DFT results

HSE12s gives HfZrCN (P4mm) a computed band gap Eg of 0.00 eV. Measurements on unstrained Zr0.5Ti0.5O2 (alloy, Pbcn) find a band gap of 3.65 eV (diffuse reflectance at room temperature). HSE gives ordered Zr0.5Ti0.5O2 (P-42_1m) (-1% [001] uniaxial strain) a computed band gap Eg of 3.93 eV. r²SCAN predicts that NaRuO3 (R-3c) (remark: not the ground state) has a computed band gap Eg of 0.00 eV. WC gives CdSO4 (C2/c) a computed band gap Eg of 3.07 eV. HSE06+D3(BJ) predicts that C28H16S2 (P2_1/c) (at 3 gigapascals) has a computed band gap Eg of 2.24 eV. r²SCAN predicts that MgZr3Ir2NiIn2 (Amm2) has a computed band gap Eg of 0.00 eV. r²SCAN predicts that Ba4NiBiO8 (Cmmm) (+4.5% uniaxial strain along [001]) has a computed band gap Eg of 0.00 eV. WC gives D022 NbNi3 (ε_biax = -0.75% in the (001) plane) a computed band gap Eg of 0.00 eV. SCAN0 predicts that Cs4K2SbP (P-6m2) (-1% [0001] uniaxial strain) has a computed band gap Eg of 1.41 eV. WC gives CrTi2SiC4 (P3m1) (lattice fixed to that of WTi2SiC4) a computed band gap Eg of 0.00 eV. DFT-LDA gives Nb6MoRu (I4/mmm) a computed band gap Eg of 0.00 eV. GGA-PBEsol predicts that AlGaSSe2 (P1) has a computed band gap Eg of 1.89 eV. GGA-PBEsol predicts that Ag5SbSe4 (C2/m) (on the lattice of Ag5SbTe4) has a computed band gap Eg of 0.00 eV. Experiment gives P (bulk phosphorene (black phosphorus)) at ambient pressure a band gap of 0.3 eV (298 K, bulk). HSE06+D3(BJ) gives P (Pm-3m) (at 10 GPa) a computed band gap Eg of 0.00 eV. HSE gives Mg2NbN3 (C2/c) (on the lattice of Mg2SbN3) a computed band gap Eg of 2.32 eV. DFT-LDA gives MgAl2TiO6 (P-3m1) (remark: doubtful: the smearing may have much effect on the result) a computed band gap Eg of 0.00 eV. HISS gives lithium hexafluoroplumbate (P321) a computed band gap Eg of 6.44 eV. HSE gives In6N4PAs (P3m1) (+1% biaxial strain in the (0001) plane) a computed band gap Eg of 0.00 eV. PBEsol0 gives KLuO2 (P6_3/mmc) a computed band gap Eg of 5.92 eV. HSE06+D3(BJ) gives HfTaNb2S8 (C2/m) (ε_biax = +2% in the (100) plane) a computed band gap Eg of 0.00 eV. When C10H4N4S4 (P21/c) is measured, the optical gap is 2.61 eV (powder, diffuse reflectance). HSE06+D3(BJ) predicts that C10H4N4S4 (P2_1/c) has a computed band gap Eg of 2.25 eV. GGA-PBEsol predicts that cesium hexafluorouranate(V) (R-3) has a computed band gap Eg of 0.81 eV. Experimentally, ZrSe2 (phase not stated) has a band gap of 1.2 eV (single crystal, 298 K, indirect, E perpendicular to c, optical transmission). HSE06+D3(BJ) predicts that ZrSe2 (R-3m) has a computed band gap Eg of 0.93 eV. HSE06+D3(BJ) gives C13H17Br2N5O2Pt (P-1) (lattice fixed to that of C13H17Cl2N5O2Pt) a computed band gap Eg of 2.81 eV. HSE gives Zn2Cd2S3Se (Pmm2) a computed band gap Eg of 2.29 eV. r²SCAN gives K2CdSiTe4 (I-42m) (ordering with I-42m symmetry, 33% of pairs unlike) a computed band gap Eg of 0.34 eV. In experiments on unstrained Ca3WO6 (P21/c), the band gap is 3.6 eV (powder, diffuse reflectance). HSE gives Ca3WO6 (P21/c) (+0.5% biaxial strain in the (100) plane) a computed band gap Eg of 4.72 eV. DFT-LDA gives TaRhCu4 (F-43m) a computed band gap Eg of 0.00 eV. LC-ωPBE gives GeCl3F3Si (C2/m) a computed band gap Eg of 11.97 eV. Experimentally, unstrained SiO2 (hexagonal, P3121) has a band gap of 8.9 eV (direct). HSE gives silica (P2_12_12_1) (ε_biax = -0.5% in the (001) plane) a computed band gap Eg of 7.42 eV. GGA-PBEsol predicts that AuCu2GaS4 (I-42m) (+2% biaxial strain in the (001) plane) has a computed band gap Eg of 0.00 eV. GW (G0W0@PBEsol) predicts that Pd3In (Pm-3m) (ε_biax = +3.6% in the (110) plane) has a computed band gap Eg of 0.00 eV.